DFT results

Q: What does HSE give for AcCuF6 [R-3m]?
A: The computed band gap is 3.5 eV.

Task: estimate the HSE result for ZrIn₂F₆ [C2/m].
Answer: computed band gap 4.0 eV

Q: What does SCAN give for lanthanum diselenide (LaSe₂) [Immm]?
A: The computed band gap is 1.3 eV.
In experiments on LaSe2 (P21/c), the band gap is 1.06 eV (film, optical transmission).

Q: What does HSE give for a (100)-oriented slab of AlAu₆Pd₂ (about 14 Å thick (on the ordered crystal's own axes), with Ag for the outermost Au)?
A: The computed band gap is 0.0 eV.

Q: What does DFT-LDA give for Bi₂MgF₁₂ [P1̄]?
A: The computed band gap is 2.5 eV.

Task: estimate the GGA-PBEsol result for the (0001) surface plane of RhRu₂ [P3̄m1] (12.8 Å film).
Answer: computed band gap 0.0 eV

Task: estimate the HSE result for Ni₃Fe₂Hf [Imm2].
Answer: computed band gap 0.0 eV

Q: What does r2SCAN+D3(BJ)-ATM give for the (010) surface plane of AgMo₆ [Fmmm] (4.4 Å film)?
A: The computed band gap is 0.0 eV.

Q: What does HSE give for the (101) surface plane of Au₄PtY₅ [P4/mmm] (3.5 Å film)?
A: The computed band gap is 0.0 eV.

Q: What does BEEF-vdW give for In3Ga3P2Sb4 [C222]?
A: The computed band gap is 0.0 eV.

Q: What does HSE give for Sc3Pt2Ag3 [P-62m]?
A: The computed band gap is 0.0 eV.

Task: estimate the PBE0@PBE result for the (010) surface plane of SnZrCa₂S₆ [P2₁/c] (10.5 Å film).
Answer: computed band gap 2.5 eV

Q: What does DD-r2SCANH give for YLuH2O2S2 [Pm]?
A: The computed band gap is 4.4 eV.

Task: estimate the HSE result for the (101̄1) surface plane of ZrAg₂Cl₆ [R3̄] (10.9 Å film).
Answer: computed band gap 3.8 eV

Q: What does GGA-PBEsol give for Y₂Ba₂O₅ [C2/m]?
A: The computed band gap is 2.9 eV.

Task: estimate the HISS result for the (112̄0) surface plane of Cu₃Ni₂Pt [P6̄m2] (6.4 Å film).
Answer: computed band gap 0.0 eV

Task: estimate the BEEF-vdW result for the (010) surface plane of YbNi [Pnma] (9.7 Å film) (remark: 4f levels left out).
Answer: computed band gap 0.0 eV

Q: What does rev-vdW-DF2 give for the (100) surface of W5Ag3 [Immm] (6.7 Å film)?
A: The computed band gap is 0.0 eV.

Q: What does r2SCAN+SOC give for the (001) surface plane of LaSrSi₃ [Cmcm] (14.1 Å film)?
A: The computed band gap is 0.0 eV.

Task: estimate the GW (G0W0 from r2SCAN) result for the (100) surface plane of cesium tetrabromogallate (CsGaBr₄) [Pnma] (6.1 Å film).
Answer: computed band gap 7.9 eV

Task: estimate the HSE result for V₂Cu₆S₄TeSe₃ [Cm].
Answer: computed band gap 1.6 eV

Q: What does HISS give for Al₄Ni₃Pt [I4/mmm]?
A: The computed band gap is 0.0 eV.

Task: estimate the HSE result for LiK₂Sb [Cmcm].
Answer: computed band gap 1.4 eV

Q: What does GGA-PBEsol give for the (100) surface plane of GaVHf [P4/nmm] (3.7 Å film)?
A: The computed band gap is 0.0 eV.

Q: What does HSE give for the (100) surface plane of barium copper sulfur fluoride (BaCuSF) [P4/nmm] (8.1 Å film)?
A: The computed band gap is 2.9 eV.
Measurements on BaCuSF (P4/nmm) find a band gap of 3.2 eV (298 K, bulk, undoped).

Task: estimate the HSE result for a (100) film of Ni2Si (about 8 Å thick).
Answer: computed band gap 0.0 eV

Q: What does HSE give for Y2Mg3Si2 [P-1]?
A: The computed band gap is 0.0 eV.

Task: estimate the HSE result for In₃AlMo₂Sc [Fmm2].
Answer: computed band gap 0.0 eV

Task: estimate the r2SCAN+D3(BJ) result for an atomically thin sheet of tin diselenide (SnSe₂) [R3̄m] (2 layers).
Answer: computed band gap 0.9 eV
Experimentally, bulk SnSe2 (1T layered hexagonal (trigonal), P-3m1) has a band gap of 1.21 eV (77.6 K, scanning tunneling spectroscopy).

Q: What does HSE give for Ru2InPb3 [Fmmm]?
A: The computed band gap is 0.0 eV.

Task: estimate the HSE result for MnRh2Al [Fm-3m].
Answer: computed band gap 0.0 eV

Q: What does r2SCAN+SOC give for Ru₂WSi [P4/mmm]?
A: The computed band gap is 0.0 eV.